First-principles data

formula	space group	case	method	V/N [Å³/atom]	experiment
Cr(SO4)F	P4/n	-	r²SCAN+U	10.7	-
rhombohedral strontium mercury oxide Sr4Hg3O7	R-3m, No. 166	-	r²SCAN	19.6	-
tetragonal potassium lanthanum neptunium oxide K2LaNpO6	I4/m, No. 87	-	r²SCAN	16.7	-
LaFeAs2	P21/m	-	r²SCAN	21.1	-
TaBe	Pm-3m	-	GGA-PBE	13.4	-
orthorhombic hafnium iridium germanide Hf2IrGe	Pmmn, No. 59	-	GGA-PBE	18.6	-
tetragonal intermetallic UNiBi2	P4/nmm, No. 129	-	r²SCAN	24.3	-
monoclinic Cl3FeOPd	C2/m, No. 12	-	r²SCAN+U+rVV10	20.0	-
RbCrICl2	P42/mcm	-	r²SCAN+U	31.1	-
orthorhombic intermetallic HfIr	Cmcm, No. 63	-	GGA-PBE	18.1	-
monoclinic CCl2F6Si	P21, No. 4	-	r²SCAN+rVV10	16.7	-
tetragonal lithium nickel hydride Li2Ni3H4	I4/mmm, No. 139	-	r²SCAN	6.8	-
hexagonal intermetallic NaLi3Co2Ga6	P6/mmm, No. 191	non-spin-polarized	r²SCAN	14.5	-
tetragonal CrHO2	P41, No. 76	-	r²SCAN+rVV10	8.6	CrHO2 (Pmn21): volume = 7.82 Å³/atom (diffraction)
tetragonal CCeSi2Ti2	P4/mmm, No. 123	-	r²SCAN	16.5	-
monoclinic CaLiO4Sb	P2/c, No. 13	-	r²SCAN	13.1	-
orthorhombic sodium beryllium germanide Na2BeGe3	Pmma, No. 51	-	r²SCAN+rVV10	21.2	-
hexagonal rubidium cadmium indium phosphide RbCdIn2P3	P63/mmc, No. 194	-	r²SCAN	27.1	-
MnCuSb	F-43m	-	r²SCAN+rVV10	18.5	-
α-GeN2Sr2	-	-	r²SCAN	18.6	volume = 18.74 Å³/atom (diffraction)
tetragonal intermetallic Hf2RhIrBi2	P-4m2, No. 115	-	r²SCAN+rVV10	21.6	-
triclinic barium lanthanum ruthenium oxide Ba2LaRuO6	P1, No. 1	-	r²SCAN	15.8	Ba2LaRuO6 (P-1): volume = 15.59 Å³/atom (diffraction)
orthorhombic CaCl2O8	Fddd, No. 70	-	r²SCAN	12.0	CaCl2O8 (Pbca): volume = 13.46 Å³/atom (295 K, diffraction)
MoNiP8	P-31c	-	r²SCAN	14.8	volume = 14.63 Å³/atom (diffraction)
monoclinic FI6Li4V	Cm, No. 8	-	r²SCAN+U+rVV10	29.2	-
tetragonal barium osmium palladium arsenide BaOsPdAs2	I4/mmm, No. 139	-	GGA-PBE	22.1	-
tetragonal cadmium technetium telluride CdTc2Te3	I-4m2, No. 119	-	r²SCAN+rVV10	28.4	-
rhombohedral B2N2Zr3	R-3m, No. 166	-	GGA-PBE	11.3	-
BaRh2SnGe	P4/nmm	-	r²SCAN	21.4	-
ZrNbI5	P-1	-	r²SCAN+D4	34.5	-
Cd3AsAt3	Amm2	-	r²SCAN	39.6	-
La2SbAs	R-3m	-	r²SCAN	32.5	-